We ran r²SCAN on the (110) surface of Ru2GeSi (space group P4/mmm) (8.3 Å film) (remark: doubtful: it includes the strain energy of another functional's geometry) and found that its specific surface energy is 1.5 J m-2. We ran GGA-PBE on a Ge atom occupying a Sb lattice site ($\mathrm{Ge_{Sb}}$) in a sheet of ScSbSTe$_{2}$ (25% Ge doping) and found that its thickness t measured between outermost atomic centres is 6.876 Å, its mean distance between the dopant and its 6 nearest neighbours is 2.978 Å and its ΔA$_{atom}$/A$_{atom}$ is -2.018 %. When TiHfO$_{4}$ (space group Pmmm) is calculated with r²SCAN, the formation enthalpy is -3.6 eV atom⁻¹. Measurements on TiHfO4 (orthorhombic alpha-PbO2 type, disordered, Pbcn) find a formation enthalpy of -2034 kJ/mol (powder, 298 K, oxide-melt solution calorimetry with tabulated oxide enthalpies). When a (010) slab of SiGe (space group Imm2) (H-passivated thin film, t = 3.9 Å) is calculated with HSE06@PBE, the valence band maximum below the vacuum level is 5.3 eV. When a neutral Li interstitial in SC16 GaAs (space group Pa-3) (32-atom cell, As-rich) is calculated with PET-OMAD-S (machine-learned potential), the defect formation energy is 0.0 eV. When a (100) slab of SiO$_{2}$ (space group P2$_{1}$) (film thickness 13.0 Å) is calculated with GGA-PBEsol, the valence band maximum below the vacuum level is 7.0 eV. As measured, SiO2 (amorphous) has an ionisation energy of 9.4 eV. When Sn$_{4}$Cu (space group Ccce) is calculated with WC, the softest optical mode frequency at q = 0 (negative if unstable) is 40.03 cm⁻¹. We ran r²SCAN on NbWMo2S8 (space group Pmm2) (remark: doubtful) and found that its DOS near E$_{F}$ (about ±0.4 eV) is 0.229 states/eV per atom. We ran GGA-PBEsol on In$_{4}$PAs$_{3}$ (space group Amm2) and found that its bulk modulus B$_{0}$ is 58 GPa. We ran HSE06@PBE on SnAl$_{2}$Cd$_{3}$O$_{8}$ (space group Cm) and found that its theoretical widest band gap in the vicinity of the Fermi level is 2.448 eV and its theoretical E$_{LUMO}$ − E$_{HOMO}$ is 2.448 eV. When a (110) slab of zinc-blende CdO (film thickness 7.2 Å) is calculated with r²SCAN (remark: doubtful: it includes the strain energy of another functional's geometry), the specific surface energy is 0.9 J m-2. In the lab, CdO (Fm-3m) shows a mean surface energy of 0.5 J/m² (rough surface enthalpy from heat of dissolution of powder, heat of solution calorimetry). When CdMg3SeTeS2 (space group Pmm2) is calculated with WC (remark: doubtful: it includes the strain energy of another functional's geometry), the enthalpy of mixing ΔH$_{mix}$ from the Pmm2 end members CdMg$_{3}$SeTe$_{3}$ and CdMg$_{3}$SeS$_{3}$ is 33.56 meV per atom. We ran r²SCAN on a (110) slab of CdMgO$_{2}$ (space group P4/mmm) (film thickness 11.5 Å) (remark: doubtful: it includes the strain energy of another functional's geometry) and found that its specific surface energy is 0.7 J m-2. When a W atom occupying a Sb lattice site ($\mathrm{W_{Sb}}$) in famatinite Cu$_{3}$SbS$_{4}$ (1-in-4 replacement) is calculated with GGA-PBEsol, the DOS near E$_{F}$ (about ±0.4 eV) is 0.265 states/eV per atom. We ran r²SCAN on a (11-20) slab of AlB2-type LuB$_{2}$ (film thickness 9.6 Å) (remark: doubtful) and found that its DOS near E$_{F}$ (about ±0.2 eV) is 0.385 states/eV per atom. When As substituting for Te (next to 3 Bi and 3 Sb) in a sheet of GeBiSbTe4 (6.25% As) is calculated with GGA-PBE, the thickness t measured between outermost atomic centres is 11.20 Å, the mean distance between the dopant and its 6 nearest neighbours is 3.073 Å and the ΔA$_{atom}$/A$_{atom}$ is -0.966 %. We ran LDA on a 2D sheet of MoSeTe (space group P2$_{1}$/m) (1 layer thick) and found that its work function is 4.9 eV. We ran LDA on a neutral Sn antisite on the Mg site ($\mathrm{Sn_{Mg}}$) in Sn$_{2}$MgO$_{4}$ (space group Imma) (28 atoms/cell) and found that its theoretical widest band gap in the vicinity of the Fermi level is 0.861 eV and its theoretical E$_{LUMO}$ − E$_{HOMO}$ is 0.861 eV. We ran PBE0@PBE on a 2D sheet of WSSe (remark: doubtful) and found that its conduction band minimum below the vacuum level is 3.3 eV. When NbTaSc$_{2}$O$_{8}$ (space group P2) is calculated with r²SCAN (remark: doubtful), the m$_{h}$* (harmonic average over directions) is 2.416 m0. We ran LDA on a neutral Al vacancy (site 3 of 5) in Al5P4As (space group R3m) (30-atom cell, from the pure elements) and found that its defect formation energy is 5.1 eV. We ran GGA-PBE on Pt$_{3}$SiGe (space group Cmcm) and found that its formation enthalpy is -0.5 eV atom⁻¹. When tetragonal HfSrO$_{3}$ (space group I4/mcm) is calculated with GGA-PBE (remark: doubtful), the formation enthalpy is -3.4 eV atom⁻¹. Experimentally, HfSrO3 (monoclinic) has a formation enthalpy of -1827 kJ/mol. We ran GGA-PBE on Ta$_{6}$CN$_{2}$ (space group P312) and found that its formation enthalpy is -0.8 eV atom⁻¹. We ran GGA-PBE on the (010) surface of Ni3In2Sb2 (space group Cm) (4.1 Å film) and found that its work function is 4.2 eV. We ran SCAN on MgO and found that its formation enthalpy is -3.1 eV atom⁻¹. As measured, MgO (Fm-3m) has a formation enthalpy of -601.6 kJ/mol. We ran PET-MAD-S 1.6 (machine-learned potential) on B$_{6}$P$_{5}$N (space group P31m) and found that its formation enthalpy is -0.4 eV atom⁻¹. We ran GGA-PBE on Al$_{2}$LuYO$_{6}$ (space group R32) (remark: doubtful: the cell and its end members may not have kept one structure) and found that its enthalpy of mixing ΔH$_{mix}$ from the R-3c end members YAlO$_{3}$ and LuAlO$_{3}$ is 2.035 meV per atom. When substitutional Ga ($\mathrm{Ga_{Mg}}$) in fcc Mg (1-in-27 replacement) is calculated with rSCAN, the DOS near E$_{F}$ (about ±0.4 eV) is 0.413 states/eV per atom. We ran LDA on Fe (space group Fm-3m) (remark: doubtful) and found that its volume is 10 A^3/atom. Measurements on Fe (Im-3m) find a volume of 11.76 Å³/atom (298 K, diffraction). When a 2D sheet of BiSb$_{3}$Se$_{2}$Te$_{4}$ (space group Cm) (1 layer thick) is calculated with PBEsol+D3(BJ) (remark: doubtful), the m$_{h}$* (harmonic average over directions) is 0.212 m0. When PtCo$_{3}$Si$_{4}$ (space group R3) is calculated with GGA-PBEsol, the DOS near E$_{F}$ (about ±0.4 eV) is 0.363 states/eV per atom.